PET-OMat-S (machine-learned potential) run on Nb2CN (space group P4/mmm) finished: volume = 11.2 Å³/atom
DFT (PBEsol) run on Al₈C₃Sn₃ (space group C2/m, monoclinic), pressure: 5 GPa finished: volume = 16.3 Å³/atom
DFT (PBEsol) run on CoNi₃Ge₂Si₂ (space group Pmm2, orthorhombic), -1.2% uniaxial deformation along [010] finished: volume = 11.9 Å³/atom
MACE-MPA-0 (machine-learned potential) run on BaAuInAs2 (space group P3m1), -1.5% uniaxial strain along [0001] finished: volume = 28.3 Å³/atom
PET-OMat-S (machine-learned potential) run on Mn₃S₂Se (space group I4̄m2, tetragonal) (remark: not the ground state) finished: volume = 23.7 Å³/atom
rigid-ion Morse (force field) run on SrTiO₃ (space group P6₃/mmc, hexagonal) finished: volume = 12.6 Å³/atom; vs lab value: SrTiO3 (Pm-3m): volume = 11.91 Å³/atom (diffraction)
DFT (PBEsol) run on CoFe (space group Cmmm, orthorhombic) finished: volume = 10.9 Å³/atom; vs lab value: CoFe (Pm-3m): volume = 11.66 Å³/atom (diffraction)
CHGNet 0.3.0+D3(BJ) (machine-learned potential) run on Cd₇HgS₈ (space group Cm, monoclinic), -2% (010) biaxial strain finished: volume = 25.1 Å³/atom
DFT (PBE) run on Mg₂Ti₃NiC (space group Fd3̄m, cubic) finished: volume = 14.6 Å³/atom
r2SCAN meta-GGA run on InAl₃Sb₄ (space group Pmm2, orthorhombic) finished: volume = 29.6 Å³/atom
GFN1-xTB (tight binding) run on Si₂CGe (space group P4̄m2, tetragonal), -2% (001) biaxial strain finished: volume = 16.0 Å³/atom
PET-MAD-S 1.6+D3(BJ) (machine-learned potential) run on anatase-type ZrO2 (space group I41/amd), -2% biaxial strain in the (110) plane finished: volume = 14.1 Å³/atom; vs lab value: unstrained ZrO2 (P21/c): volume = 11.73 Å³/atom (298 K, diffraction)